revTPSS run on double perovskite Ba2MoNiO6 (Fm-3m) finished: maximum atom-resolved spin moment = 1.604 μB; vs expt.: ordered moment 2.04 μB (for Ni, neutron powder diffraction)